Calculated properties

[r2SCAN+rVV10] FeCH3PO3·H2O (Pc): V/N = 9.6 Å^3/atom
[r2SCAN+rVV10] Br4 Fr2 Pd1 (#123): V/N = 42.9 Å^3/atom
[r2SCAN+rVV10] NaAlI4 (sodium tetraiodoaluminate) (#14): V/N = 39.4 Å^3/atom [experiment: NaAlI4 (Pnma): volume 41.29 Å³/atom (diffraction)]
[DFT-r2SCAN] B1 Fe2 Mn2 Rh4 (#123): V/N = 13.2 Å^3/atom
[r2SCAN+U] RbPtCrF6 (F-43m): V/N = 15.7 Å^3/atom
[DFT-r2SCAN] Cu2 Fe1 Ge1 Te4 (#121): V/N = 27.0 Å^3/atom
[DFT (LDA)] Cu1 Li1 Nb1 O4 (#15): V/N = 10.8 Å^3/atom
[r2SCAN+U] Mn1 Ni1 O5 V1 (#15): V/N = 11.8 Å^3/atom